First-principles data

Ba<sub>2</sub>SrZr<sub>3</sub>O<sub>9</sub> in Pmm2 was studied in MACE-MPA-0 (machine-learned potential), where its G<sub>VRH</sub> equals 78.69 GPa, its E<sub>VRH</sub> equals 200.0 GPa, its ν<sub>VRH</sub> equals 0.271, its aggregate compressional wave velocity V<sub>P</sub> equals 6.644 km s⁻¹, its shear sound speed (polycrystalline) equals 3.726 km s⁻¹ and its Debye temperature from elastic constants equals 498.0 K.
ordered InP<sub>0.25</sub>As<sub>0.75</sub> in I-42m was studied in GFN1-xTB (tight binding), where its G<sub>VRH</sub> equals 15.58 GPa, its E<sub>VRH</sub> equals 42.79 GPa, its c<sub>11</sub> equals 70.14 GPa, its c<sub>12</sub> equals 49.13 GPa, its c<sub>13</sub> equals 49.18 GPa and its c<sub>33</sub> equals 69.98 GPa.
zincblende Si<sub>0.5</sub>Ge<sub>0.5</sub> in F-43m was studied in GFN1-xTB (tight binding), where its G<sub>VRH</sub> equals 39.31 GPa, its E<sub>VRH</sub> equals 100.7 GPa, its c<sub>11</sub> equals 114.7 GPa, its c<sub>12</sub> equals 57.27 GPa and its c<sub>44</sub> equals 48.52 GPa.
Within GFN1-xTB (tight binding), In<sub>6</sub>N<sub>5</sub>P in Cm is found to have a G<sub>VRH</sub> of 24.17 GPa, an E<sub>VRH</sub> of 65.18 GPa, a ν<sub>VRH</sub> of 0.348, a hardness (Vickers, empirical estimate) of 3.650 GPa, an aggregate compressional wave velocity V<sub>P</sub> of 4.229 km s⁻¹ and a shear sound speed (polycrystalline) of 2.040 km s⁻¹.
Within DFT (PBE), ordered Cd<sub>0.5</sub>Zn<sub>0.5</sub>Te in R3m is found to have a G<sub>VRH</sub> of 16.64 GPa, an E<sub>VRH</sub> of 43.56 GPa, an energy relative to the P3m1 phase of -5.14 meV per atom, a ν<sub>VRH</sub> of 0.309 and an aggregate compressional wave velocity V<sub>P</sub> of 3.337 km s⁻¹.
Ti<sub>4</sub>AlSi<sub>3</sub> in I4/mmm was studied in PET-MAD-S 1.6 (machine-learned potential), where its G<sub>VRH</sub> equals 38.30 GPa, its E<sub>VRH</sub> equals 104.4 GPa, its ν<sub>VRH</sub> equals 0.363, its aggregate compressional wave velocity V<sub>P</sub> equals 6.466 km s⁻¹, its shear sound speed (polycrystalline) equals 2.996 km s⁻¹ and its Debye temperature from elastic constants equals 409.9 K.
Within DFT (PBE), zincblende BeTe (remark: doubtful) is found to have a G<sub>VRH</sub> of 38.27 GPa and an E<sub>VRH</sub> of 105.1 GPa.
Cs<sub>2</sub>MnFeS<sub>4</sub> in Imm2 was studied in PET-OMat-S (machine-learned potential) (remark: not the ground state), where its G<sub>VRH</sub> equals 6.49 GPa and its E<sub>VRH</sub> equals 17.05 GPa.
Within MACE-MPA-0+D3(BJ) (machine-learned potential), half-Heusler TiNiSn is found to have a G<sub>VRH</sub> of 55.12 GPa, an E<sub>VRH</sub> of 146.5 GPa, a c<sub>11</sub> of 220.1 GPa, a c<sub>12</sub> of 104.0 GPa, a c<sub>44</sub> of 53.28 GPa and a ν<sub>VRH</sub> of 0.329. As measured, it has a shear modulus of 67.5 GPa (half-Heusler, isotropic polycrystal, printed as c44, RUS), a Young's modulus of 171.6 GPa (half-Heusler, polycrystal, hot-pressed, RUS) and a Poisson's ratio of 0.271 (half-Heusler, polycrystal, hot-pressed).
Within SevenNet-l3i5 (machine-learned potential), CaSrSn2Se6 in Fm-3m is found to have a G<sub>VRH</sub> of 15.64 GPa, an E<sub>VRH</sub> of 42.10 GPa, an energy relative to the Imm2 phase of 252.6 meV per atom, a ν<sub>VRH</sub> of 0.346, an aggregate compressional wave velocity V<sub>P</sub> of 3.746 km s⁻¹ and a shear sound speed (polycrystalline) of 1.817 km s⁻¹.
Co<sub>4</sub>Pd<sub>3</sub>Ni in Amm2 was studied in PET-OMat-S (machine-learned potential), where its G<sub>VRH</sub> equals 72.28 GPa and its E<sub>VRH</sub> equals 190.7 GPa.
Within PET-OMat-S (machine-learned potential), rocksalt CrN in Fm-3m (remark: not the ground state) is found to have a G<sub>VRH</sub> of 136.0 GPa, an E<sub>VRH</sub> of 332.8 GPa, a c<sub>11</sub> of 452.8 GPa, a c<sub>12</sub> of 74.24 GPa, a c<sub>44</sub> of 108.8 GPa and a ν<sub>VRH</sub> of 0.223. In experiments on it, the Young's modulus is 400 GPa (298 K). In experiments on CrN (Fm-3m), the C11 is 540 GPa (film, X-ray diffraction strain analysis of a polycrystalline coating) and the Poisson's ratio is 0.22 (film).
Within PBE+D3(BJ), Cs<sub>2</sub>HgSe in Fm-3m is found to have a G<sub>VRH</sub> of 7.96 GPa, an E<sub>VRH</sub> of 20.27 GPa, a c<sub>11</sub> of 20.93 GPa, a c<sub>12</sub> of 11.93 GPa and a c<sub>44</sub> of 11.65 GPa.
Within PET-OMAD-S (machine-learned potential), TaMoN2 in P-6m2 is found to have a G<sub>VRH</sub> of 173.8 GPa, an E<sub>VRH</sub> of 443.7 GPa, a c<sub>11</sub> of 543.1 GPa, a c<sub>12</sub> of 198.4 GPa, a c<sub>13</sub> of 210.1 GPa and a c<sub>33</sub> of 674.4 GPa.
Within PBEsol+D3, LiO<sub>4</sub>I in I4<sub>1</sub>/a (remark: doubtful: the cell is unstable against strain in DFT) is found to have a G<sub>VRH</sub> of 11.79 GPa, an E<sub>VRH</sub> of 32.71 GPa, a c<sub>11</sub> of 80.37 GPa, a c<sub>12</sub> of 42.42 GPa, a c<sub>13</sub> of 31.35 GPa and a c<sub>33</sub> of 67.87 GPa.
ZnZr<sub>2</sub>NiIn in Cmmm was studied in PET-OMat-S (machine-learned potential), where its G<sub>VRH</sub> equals 54.02 GPa, its E<sub>VRH</sub> equals 138.7 GPa, its ν<sub>VRH</sub> equals 0.284, its aggregate compressional wave velocity V<sub>P</sub> equals 4.854 km s⁻¹, its shear sound speed (polycrystalline) equals 2.667 km s⁻¹ and its Debye temperature from elastic constants equals 335.1 K.
BaI<sub>2</sub> in P-62m was studied in DFT (r2SCAN), where its G<sub>VRH</sub> equals 9.67 GPa, its E<sub>VRH</sub> equals 25.55 GPa, its c<sub>11</sub> equals 36.74 GPa, its c<sub>12</sub> equals 21.65 GPa and its c<sub>13</sub> equals 17.26 GPa.
Sn<sub>3</sub>N<sub>4</sub> in I-43d was studied in PET-OMAD-S (machine-learned potential), where its G<sub>VRH</sub> equals 42.04 GPa, its E<sub>VRH</sub> equals 109.9 GPa, its c<sub>11</sub> equals 117.8 GPa, its c<sub>12</sub> equals 84.01 GPa, its c<sub>44</sub> equals 76.10 GPa and its ν<sub>VRH</sub> equals 0.308. Experiment gives Sn3N4 (γ, spinel, Fd-3m) a shear modulus of 64 GPa (nanoindentation).
ordered InP<sub>0.5</sub>As<sub>0.5</sub> in P-4m2 was studied in MACE-MPA-0 (machine-learned potential), where its G<sub>VRH</sub> equals 24.39 GPa, its E<sub>VRH</sub> equals 64.56 GPa, its c<sub>11</sub> equals 100.3 GPa, its c<sub>12</sub> equals 32.14 GPa, its c<sub>13</sub> equals 50.90 GPa and its c<sub>33</sub> equals 79.93 GPa.
Mg4Cd3O7 in R-3m was studied in SevenNet-l3i5 (machine-learned potential), where its G<sub>VRH</sub> equals 65.02 GPa, its E<sub>VRH</sub> equals 170.0 GPa, its c<sub>11</sub> equals 228.6 GPa, its c<sub>12</sub> equals 101.2 GPa, its c<sub>13</sub> equals 97.06 GPa and its c<sub>33</sub> equals 278.1 GPa.
Within PET-OMat-S (machine-learned potential), AgCu<sub>2</sub>Al<sub>3</sub> in P4/mmm is found to have a G<sub>VRH</sub> of 24.71 GPa, an E<sub>VRH</sub> of 68.55 GPa, a c<sub>11</sub> of 145.7 GPa, a c<sub>12</sub> of 88.47 GPa, a c<sub>13</sub> of 86.12 GPa and a c<sub>33</sub> of 111.1 GPa.
Within MACE-MPA-0 (machine-learned potential), KSrNbSbO<sub>6</sub> in F-43m is found to have a G<sub>VRH</sub> of 61.99 GPa, an E<sub>VRH</sub> of 153.7 GPa, a c<sub>11</sub> of 225.5 GPa, a c<sub>12</sub> of 34.60 GPa, a c<sub>44</sub> of 46.11 GPa and a ν<sub>VRH</sub> of 0.239.
ScCu<sub>2</sub>InO<sub>4</sub> in C2/m was studied in DFT (PBEsol), where its G<sub>VRH</sub> equals 38.76 GPa, its E<sub>VRH</sub> equals 106.4 GPa, its ν<sub>VRH</sub> equals 0.373, its aggregate compressional wave velocity V<sub>P</sub> equals 5.881 km s⁻¹ and its shear sound speed (polycrystalline) equals 2.650 km s⁻¹.
Within SevenNet-l3i5 (machine-learned potential), LuTaO<sub>4</sub> in Cmmm is found to have a G<sub>VRH</sub> of 81.30 GPa, an E<sub>VRH</sub> of 212.8 GPa, a ν<sub>VRH</sub> of 0.309, an aggregate compressional wave velocity V<sub>P</sub> of 5.734 km s⁻¹, a shear sound speed (polycrystalline) of 3.017 km s⁻¹ and a Debye temperature from elastic constants of 427.0 K.